With HSE06, we obtain for half-Heusler ScRhTe a computed least direct gap of 1.07 eV, a density of 7.48 g/cm³ and an energy above competing phases of -135 meV/atom. Calculations on nitratine (nitrate of soda) with HSE06 yield a computed least direct gap of 5.46 eV. Calculations on Ag2HgSiSe4 (space group I-42m) with HSE06 yield a computed least direct gap of 0.96 eV. Calculations on Ca5VO6 (space group C2/m) with HSE06 yield a computed least direct gap of 3.22 eV. Calculations on LiMnHfSe4 (lithium manganese hafnium selenide) (space group Imma) with HSE06 yield a computed least direct gap of 0.77 eV. Calculations on LuMoO4 (lutetium molybdenum oxide) (space group P-1) with HSE06 yield a computed least direct gap of 2.36 eV, a computed band gap with spin-orbit coupling of 2.24 eV, a density of 7.08 g/cm³ and an energy above competing phases of 71 meV/atom. Calculations on silicon monotelluride (space group Pnma) with r2SCAN yield a computed least direct gap of 0.26 eV. With HSE06, we obtain for zincblende aluminium antimonide a computed least direct gap of 2.24 eV and a computed band gap with spin-orbit coupling of 1.55 eV. Experimentally, AlSb (F-43m) has a smallest direct gap of 2.3 eV (zincblende, 0 K, at zone centre) and a band gap of 1.6 eV (sphalerite, 298 K). With PBE0, we obtain for CuTaO3 (copper tantalum oxide) (space group C2/m) a computed least direct gap of 3.81 eV, a density of 6.88 g/cm³ and an energy above competing phases of 8 meV/atom. In experiments on CuTaO3 (R-3c), the band gap is 2.23 eV (powder, diffuse reflectance). Calculations on Ruddlesden-Popper dibarium stannate with HSE06 yield a computed least direct gap of 4.81 eV, a computed band gap with spin-orbit coupling of 4.45 eV, a density of 6.64 g/cm³ and an energy above competing phases of -31 meV/atom. In experiments on Ba2SnO4 (I4/mmm), the density is 6.4 g/cm³ (nanostructure, experimental, nanocrystalline powder, hydrostatic in toluene). With r2SCAN+rVV10, we obtain for Ca3CdTe4 (space group P-43m) a computed least direct gap of 2.32 eV. With HSE06, we obtain for orthorhombic dysprosium orthoaluminate (remark: 4f levels left out) a computed least direct gap of 7.45 eV and a computed band gap with spin-orbit coupling of 7.39 eV. With HSE06, we obtain for CePa2O7 (cerium protactinium oxide) (space group R-3m) a computed least direct gap of 3.02 eV. Calculations on Zr3O3N2 (space group Cmcm) with HSE06+D3 yield a computed least direct gap of 4.53 eV and a density of 5.18 g/cm³. Calculations on Sr4Bi2O (strontium bismuth oxide) (space group I4mm) with r2SCAN yield a computed least direct gap of 1.42 eV. Calculations on KNdZnTe3 (potassium neodymium zinc telluride) (space group Cmcm) with HSE06 (remark: 4f levels left out) yield a computed least direct gap of 2.09 eV. With r2SCAN+rVV10, we obtain for Na2MgTe2 (sodium magnesium telluride) (space group Ibam) a computed least direct gap of 2.77 eV. With HSE06, we obtain for In3CrO6 (indium chromium oxide) (space group Ia-3) a computed least direct gap of 3.25 eV. Calculations on Sr2AlSbO6 (space group I4/m) with HSE06 yield a computed least direct gap of 4.29 eV, a density of 5.97 g/cm³ and an energy above competing phases of -3 meV/atom. With HSE06, we obtain for Ag2InBSe4 (space group I-4) a computed least direct gap of 1.67 eV. Calculations on InGeS3 (space group R-3) with HSE06 yield a computed least direct gap of 2.79 eV, a computed band gap with spin-orbit coupling of 2.24 eV, a density of 3.77 g/cm³ and an energy above competing phases of 17 meV/atom. With HSE06, we obtain for PtIn6Ge2O9 (space group Fm-3m) a computed least direct gap of 2.64 eV. With HSE06, we obtain for indium pyrosilicate (space group P21/c) a computed least direct gap of 4.75 eV. Calculations on Y4Ga4O11 (yttrium gallium oxide) (space group P1) with HSE06 yield a computed least direct gap of 3.08 eV.